First-principles data

SrO$_2$ (space group I4/mmm) by B3LYP => theoretical VBM–CBM gap 5.11 eV
Ba$_5$Nb$_4$O$_{15}$ (space group P$\bar{3}$m1), single point on the r2SCAN geometry by PBE0 => theoretical VBM–CBM gap 4.90 eV; vs experiment: band gap = 3.8 eV
rhombohedral SbI3 (space group R-3), on the r2SCAN+rVV10 structure by an optimally tuned hybrid with spin-orbit coupling => theoretical VBM–CBM gap 2.53 eV; vs experiment: band gap = 2.1 eV (single crystal, 295 K, optical absorption)
Ba$_2$SmInSe$_5$ (space group Cmc2$_1$), geometry: r2SCAN-rVV10 by an optimally tuned hybrid (remark: 4f levels left out) => theoretical VBM–CBM gap 2.54 eV
CsCl-type CsAu, single point on the r2SCAN geometry by CAM-B3LYP => theoretical VBM–CBM gap 3.39 eV; vs experiment: optical gap = 2.6 eV (CsCl type, 298 K)
B20 MnSi, single point on the r2SCAN geometry by HISS => theoretical VBM–CBM gap 0.00 eV; vs experiment: band gap = 0 eV (a metal, no gap)
EuCd$_2$P$_2$ (space group P$\bar{3}$m1) by HSE06+D3 => theoretical VBM–CBM gap 0.96 eV; vs experiment: band gap = 1.23 eV (4 K, infrared transmission edge)
epsilon-FeSi, single point on the r2SCAN geometry by HLE17 => theoretical VBM–CBM gap 0.00 eV; vs experiment: band gap = 0.06 eV (ε, B20)
RbAuCl$_4$ (space group C2/c), geometry: r2SCAN-rVV10 by QSGW => theoretical VBM–CBM gap 5.38 eV; vs experiment: optical gap = 2.37 eV (layered ABX4 type, monoclinic, powder absorption spectroscopy)
Bi$_3$O$_4$Cl (space group C2/c), single point on the r2SCAN geometry by LC-ωPBE => theoretical VBM–CBM gap 8.45 eV; vs experiment: optical gap = 2.79 eV (at an unstated temperature, on a powder)
α-TeO$_2$ (space group P4$_1$2$_1$2) by rVV10 => theoretical VBM–CBM gap 2.75 eV; vs experiment: optical gap = 3.75 eV (α)
BaSrTi2O6 (space group Fm-3m) by BEEF-vdW => theoretical VBM–CBM gap 1.81 eV; vs experiment: Ba0.5Sr0.5TiO3 (alloy, Pm-3m): optical gap = 3.05 eV (film, spin-coated at 5500 rpm on Si, annealed at 850 C, Tauc plot from reflectance)
KAsSe$_2$ (space group Cc), geometry: r2SCAN-rVV10 by G0W0 from r2SCAN => theoretical VBM–CBM gap 2.84 eV
Magnéli phase V$_5$O$_9$ by PBE0 => theoretical VBM–CBM gap 2.24 eV; vs experiment: band gap = 0.2 eV
Ba$_3$ThSe$_7$ (space group Imm2), geometry: r2SCAN-rVV10 by CAM-B3LYP => theoretical VBM–CBM gap 4.53 eV
Ru$_2$Ge$_3$ (space group P$\bar{4}$c2), single point on the r2SCAN geometry by LC-ωPBE => theoretical VBM–CBM gap 4.71 eV; vs experiment: band gap = 0.34 eV (tetragonal (high-temperature), high-temperature phase, from resistivity, resistivity vs temperature)